Calculated properties

Within M06-SX, Sc2H2FBr3 (P3m1) (+2.25% shear strain between [11-20] and [0001]) is found to have a calculated smallest direct gap of 4.564 eV.

SnAt2 (R-3m) was studied in rVV10, where its calculated smallest direct gap equals 0.895 eV.

triclinic C14H12Br4 (P-1) (at 0.5 GPa) was studied in HSE06+D3, where its calculated smallest direct gap equals 3.621 eV and its harmonic average of the effective mass of holes over crystal directions equals 1.791 m₀.

trigonal Ba1 Ca2 Mg1 O8 Si1 Sn1 (P3) was studied in mTASK, where its calculated smallest direct gap equals 5.236 eV.

rhombohedral In1 O6 Sc3 (R3) was studied in SCAN, where its calculated smallest direct gap equals 4.538 eV.

Within DFT-r2SCAN, beta-Li3PO4 (-2% uniaxial strain along [100]) is found to have a calculated smallest direct gap of 6.850 eV. Experiment gives unstrained Li3PO4 (Pnma) an optical gap of 8.37 eV (single crystal, 78 K, optical absorption edge at K = 100 cm-1).

rhombohedral Pt1 S2 (R-3m) (at 6 GPa) was studied in r2SCAN+D3(BJ), where its calculated smallest direct gap equals 1.196 eV.

C5H6N2S4 (P-1) (at 6 GPa) was studied in HSE06+D3(BJ), where its calculated smallest direct gap equals 1.160 eV.

Within r2SCANh, triclinic C32H34N2O2S2 (P-1) is found to have a calculated smallest direct gap of 1.516 eV.

Within DFT (LDA), tetragonal Nb1 O5 V1 (P4/nmm) (+1.5% uniaxial strain along [100]) is found to have a calculated smallest direct gap of 1.260 eV.

Within evGW0@r2SCAN, monoclinic Cd2 Mg1 Te6 Zn3 (Cm) (-2.25% biaxial strain in the (010) plane) is found to have a calculated smallest direct gap of 2.164 eV.

cotunnite-type CdF2 (+3% biaxial strain in the (010) plane) was studied in DD-r2SCANH, where its calculated smallest direct gap equals 6.915 eV. Experiment gives unstrained CdF2 (Fm-3m) a smallest direct gap of 8.4 eV.